First-principles data

Compound  Symmetry  Case  Method  Remark  Result  observed
BiCuCoSn  P3m1, no. 156  -  DFT-PBEsol  without LO-TO splitting  highest-frequency Γ mode without LO–TO splitting 227 1/cm  -
CaF2-type platinum dialuminide  -  -  DFT-PBEsol  -  atomic volume 17.1 Å³/atom  volume = 17.20 Å³/atom (diffraction)
Na2Ag2SeTe  P4mm  -  r²SCAN+D3(BJ)  -  Hill shear modulus 17.06 GPa; E_VRH 44.79 GPa; c11 72.58 GPa; c12 16.00 GPa; c13 29.20 GPa  -
Hf3CN2  Cmcm, no. 63  -  r²SCAN+rVV10  -  DOS within ~0.4 eV of E_F 0.226 states/eV per atom  -
γ-CuBr  F-43m  +1% biaxial strain in the (001) plane  DFT-PBEsol  -  mass density 5.435 g/cc; average distance from each atom to its closest neighbor 2.424 Å; distance from bromine to the closest atom in its first coordination shell 2.424 Å; maximum distance from Br to its first-shell neighbors 2.424 Å; relative change in the (001) interplanar spacing -1.580 %  unstrained CuBr (F-43m): density = 5.1 g/cm³
BiSbTe3  -  2D slab, +1.6% biaxial strain in its plane  WC  -  theoretical band gap 0.65 eV  -
HfSiC2  P3m1, no. 156  -  DFT-PBE  -  atomic volume 13.3 Å³/atom  -
TaMoC2  C2/m, no. 12  -  DFT-PBE  -  E_f -0.28 eV/atom  -
Ru3Ir2NiCu2  C222, no. 21  -  DFT-PBEsol  -  atomic volume 12.8 Å³/atom  -
Ba2ZrTiO6  Amm2, no. 38  +3.38% shear strain between [010] and [100]  DFT-HSE06  -  theoretical minimum direct band gap 4.533 eV  -
Pb2HfRuO6  P4/mmm, no. 123  at 6 GPa  DFT-PBE  -  volume strain ε_V -3.502 %  -
Pd3In2PCl  R3m, no. 160  at 2.5 GPa  DFT-PBEsol  -  volume strain ε_V -2.771 %  -
WC-type niobium nitride  P-6m2, no. 187  at 6 GPa  DFT-PBEsol  -  atomic volume 10.5 Å³/atom  NbN (P-6m2) at ambient pressure: volume = 10.44 Å³/atom (diffraction)
Mo3Al5  P4/mmm  +4.5% shear strain between [110] and [001]  MACE-MPA-0 (machine-learned potential)  -  strain energy 6.790 meV per atom; shear stress σ_s 3.205 GPa  -
NaLaTi2O6 (sodium lanthanum titanate)  P4/mmm, no. 123  -  MACE-MPA-0+D3(BJ) (machine-learned potential)  -  Hill shear modulus 98.24 GPa; E_VRH 252.6 GPa; c11 349.7 GPa; c12 101.6 GPa; c13 132.3 GPa; c33 333.3 GPa  -
AuBiO2  P4mm, no. 99  -  DFT-PBE  doubtful: the average over energy may be far from the value at the Fermi level itself, and can even change the other way  DOS within ~0.2 eV of E_F 0.178 states/eV per atom  -
Y2ScInN4  Pmmm, no. 47  -  r²SCANh  -  theoretical minimum direct band gap 1.705 eV  -
glaserite-type Na3FeP2O8  -  -  PBE+U  -  atomic volume 11.8 Å³/atom  -
FePt4Co3  P-4m2, no. 115  +1.5% biaxial strain in the (001) plane, other dimensions held  DFT-PBEsol  -  DOS within ~0.2 eV of E_F 1.128 states/eV per atom; spin polarization near E_F -52.77 %; largest on-site spin moment 2.818 μB; strain energy 9.542 meV per atom; average of the two in-plane principal stresses (tension taken as positive) 7.600 GPa  -
ZnO (zinc oxide)  F-43m, no. 216  -  MACE-MPA-0 (machine-learned potential)  -  atomic volume 12.4 Å³/atom  ZnO (P63mc): volume = 11.90 Å³/atom (298 K, diffraction)
NbSnReWS8  Pmm2, no. 25  -  PBE+D3(BJ)  -  atomic volume 18.8 Å³/atom  -
TiCo4Ni3Si4  Pm, no. 6  -  PET-OMat-S (machine-learned potential)  -  atomic volume 11.3 Å³/atom  -
MnFe3  R-3m, no. 166  +1% biaxial strain in the (11-20) plane, other dimensions held  DFT-PBEsol  -  DOS within ~0.2 eV of E_F 1.179 states/eV per atom; average Fermi velocity 2.644 10⁵ m/s; spin polarization near E_F 52.33 %; largest on-site spin moment 2.077 μB; average of the two in-plane principal stresses (tension taken as positive) 5.336 GPa  -
GaY2BBi4  P3m1  -  PET-OMat-S (machine-learned potential)  without LO-TO splitting  highest-frequency Γ mode without LO–TO splitting 427 1/cm  -